Q: What does r²SCAN give for the (010) surface of PtNiGeSi in P21/m (3.6 Å film)?
A: The vacuum work function is 4.67 eV.

Task: estimate the GGA-PBE result for Mn2GaSi(100) in Pmn2_1, no. 31 (3.8 Å film).
Answer: vacuum work function 4.48 eV

Task: estimate the GGA-PBE result for NiAs-type CrSe(10-10) (6.5 Å film) (remark: not the ground state).
Answer: vacuum work function 4.55 eV

Q: What does GGA-PBE give for Ni2AsSb(11-20) in P-6m2, no. 187 (9.4 Å film)?
A: The vacuum work function is 4.66 eV.

In experiments on NbSe2 (P63/mmc), the work function is 5.9 eV.
Q: What does PBE+D3(BJ) give for a 2D slab of 1T-NbSe2 in P-3m1, no. 164 (1 layer)?
A: The vacuum work function is 4.91 eV.

Q: What does r²SCAN give for HfTaNbC3(010) in Imm2, no. 44 (11.2 Å film)?
A: The vacuum work function is 3.34 eV.

Q: What does GGA-PBEsol give for CoAsP(100) in P2_1, no. 4 (15.6 Å film)?
A: The vacuum work function is 5.05 eV.

Q: What does vdW-DF-cx give for MoCr2Si6(001) in C222, no. 21 (12.9 Å film) (remark: doubtful)?
A: The vacuum work function is 4.42 eV.

Q: What does DFT-LDA give for a 2D slab of MoReS4 in Pmma, no. 51 (1 layer)?
A: The vacuum work function is 4.77 eV.

Measurements on the (001) surface of Mo (Im-3m) find a work function of 4.53 eV (bcc, single crystal, (001) face).
Q: What does RPBE give for the (001) surface of Mo in Im-3m (7.8 Å film)?
A: The vacuum work function is 3.79 eV.

Task: estimate the GGA-PBE result for the (010) surface of PtPdGe2 in Pmn21 (11.6 Å film).
Answer: vacuum work function 4.59 eV

Task: estimate the GGA-PBEsol result for MnP-type NiGe(100) (5.3 Å film).
Answer: vacuum work function 4.54 eV